[PBE] Zr2CaPbO6 (space group Cmmm) (remark: without LO-TO splitting): highest phonon wavenumber at q = 0 (without LO–TO splitting) = 727 1/cm
[SevenNet-l3i5+D3(BJ) (machine-learned potential)] Zr3La2Na2O10 (space group I4/mmm) (remark: without LO-TO splitting): highest phonon wavenumber at q = 0 (without LO–TO splitting) = 797 1/cm
[PET-OMat-S (machine-learned potential)] NbSiC2 (space group P63mc) (remark: without LO-TO splitting): highest phonon wavenumber at q = 0 (without LO–TO splitting) = 708 1/cm
[revPBE] SrAg4Bi2 (space group R-3m) (remark: without LO-TO splitting): highest phonon wavenumber at q = 0 (without LO–TO splitting) = 117 1/cm
[r2SCAN] PtMo (space group P4/mmm) (remark: without LO-TO splitting): highest phonon wavenumber at q = 0 (without LO–TO splitting) = 188 1/cm
[PBE+D3(BJ)] CrMoO5S (space group Pm), -1% biaxial strain in the (001) plane (remark: without LO-TO splitting): highest phonon wavenumber at q = 0 (without LO–TO splitting) = 1008 1/cm
[PET-MAD-S 1.6 (machine-learned potential)] TiSiC2 (space group P3m1) (remark: without LO-TO splitting): highest phonon wavenumber at q = 0 (without LO–TO splitting) = 869 1/cm
[PET-OMAD-S (machine-learned potential)] InGa4YN6 (space group Cm) (remark: without LO-TO splitting): highest phonon wavenumber at q = 0 (without LO–TO splitting) = 693 1/cm
[PET-OMat-S (machine-learned potential)] Zn2Hg2S3Te (space group P3m1) (remark: without LO-TO splitting): highest phonon wavenumber at q = 0 (without LO–TO splitting) = 290 1/cm
[Stillinger-Weber (force field)] HgZnSSe (space group P3m1) (remark: without LO-TO splitting): highest phonon wavenumber at q = 0 (without LO–TO splitting) = 409 1/cm
[EAM (force field)] hcp copper (space group P63/mmc), at 3 GPa (remark: without LO-TO splitting): highest phonon wavenumber at q = 0 (without LO–TO splitting) = 259 1/cm
[r2SCAN] InY2N3 (space group P-3m1), at 15 GPa (remark: without LO-TO splitting): highest phonon wavenumber at q = 0 (without LO–TO splitting) = 626 1/cm
[SevenNet-l3i5 (machine-learned potential)] PbSi4C5 (space group I-4) (remark: without LO-TO splitting): highest phonon wavenumber at q = 0 (without LO–TO splitting) = 735 1/cm
[r2SCAN] PbSnS2 (space group R-3m) (remark: without LO-TO splitting): highest phonon wavenumber at q = 0 (without LO–TO splitting) = 229 1/cm
[PBE] PtTiSi (space group F-43m), +1% uniaxial strain along [001], other dimensions held (remark: without LO-TO splitting): highest phonon wavenumber at q = 0 (without LO–TO splitting) = 279 1/cm
[PET-OMAD-S (machine-learned potential)] TaNbC2 (space group R3m) (remark: without LO-TO splitting): highest phonon wavenumber at q = 0 (without LO–TO splitting) = 654 1/cm
[PBE] Mo2TaNb (space group Fm-3m) (remark: without LO-TO splitting): highest phonon wavenumber at q = 0 (without LO–TO splitting) = 238 1/cm
[PBE] Zn3MgO4 (space group P3m1), +2.4% biaxial strain in the (0001) plane (remark: without LO-TO splitting): highest phonon wavenumber at q = 0 (without LO–TO splitting) = 549 1/cm
[PBEsol] Ruddlesden-Popper barium orthostannate (space group I4/mmm), +1.5% biaxial strain in the (001) plane (remark: without LO-TO splitting): highest phonon wavenumber at q = 0 (without LO–TO splitting) = 543 1/cm
[PBE] Mg2ZnO3 (space group P-3m1) (remark: without LO-TO splitting): highest phonon wavenumber at q = 0 (without LO–TO splitting) = 598 1/cm
[PBEsol] GaInSe2, two-dimensional structure, +0.75% biaxial strain in its plane (remark: without LO-TO splitting): highest phonon wavenumber at q = 0 (without LO–TO splitting) = 270 1/cm
[PBEsol] rhombohedral silver bismuth selenide (remark: without LO-TO splitting): highest phonon wavenumber at q = 0 (without LO–TO splitting) = 155 1/cm
[SevenNet-l3i5 (machine-learned potential)] CsVBr3 (space group P63/mmc), +1.5% biaxial strain in the (10-10) plane (remark: not the ground state; without LO-TO splitting): highest phonon wavenumber at q = 0 (without LO–TO splitting) = 211 1/cm
[LDA] NiPt2 (space group Fm-3m) (remark: without LO-TO splitting): highest phonon wavenumber at q = 0 (without LO–TO splitting) = 290 1/cm
[PET-OMat-S (machine-learned potential)] Ga2PAs (space group P-4m2), on the lattice of In2PAs (remark: without LO-TO splitting): highest phonon wavenumber at q = 0 (without LO–TO splitting) = 249 1/cm
[MACE-MPA-0 (machine-learned potential)] Fe2Ni2Co (space group I4/mmm) (remark: without LO-TO splitting): highest phonon wavenumber at q = 0 (without LO–TO splitting) = 259 1/cm
[rigid-ion Morse (force field)] 2H-CuAlO2 (space group P63/mmc) (remark: without LO-TO splitting): highest phonon wavenumber at q = 0 (without LO–TO splitting) = 979 1/cm; vs observed: CuAlO2 (rhombohedral delafossite, R-3m): highest zone-centre phonon 767.2 cm⁻¹ (Raman spectroscopy)
[PET-OMat-S (machine-learned potential)] fct iron platinum (remark: without LO-TO splitting): highest phonon wavenumber at q = 0 (without LO–TO splitting) = 242 1/cm
[PET-MAD-S 1.6 (machine-learned potential)] Al3MgB8 (space group Pmmm), +3.6% biaxial strain in the (001) plane, other dimensions held (remark: without LO-TO splitting): highest phonon wavenumber at q = 0 (without LO–TO splitting) = 874 1/cm
[SevenNet-0 (machine-learned potential)] BiIn6Au2 (space group P-3m1) (remark: without LO-TO splitting): highest phonon wavenumber at q = 0 (without LO–TO splitting) = 101 1/cm
[PET-OMAD-S (machine-learned potential)] WTi2CN2 (space group Imm2) (remark: without LO-TO splitting): highest phonon wavenumber at q = 0 (without LO–TO splitting) = 740 1/cm
[LDA] silica (space group C2221) (remark: without LO-TO splitting): highest phonon wavenumber at q = 0 (without LO–TO splitting) = 1255 1/cm; vs observed: SiO2 (rutile (stishovite), P42/mnm): highest zone-centre phonon 967 cm⁻¹ (Raman scattering)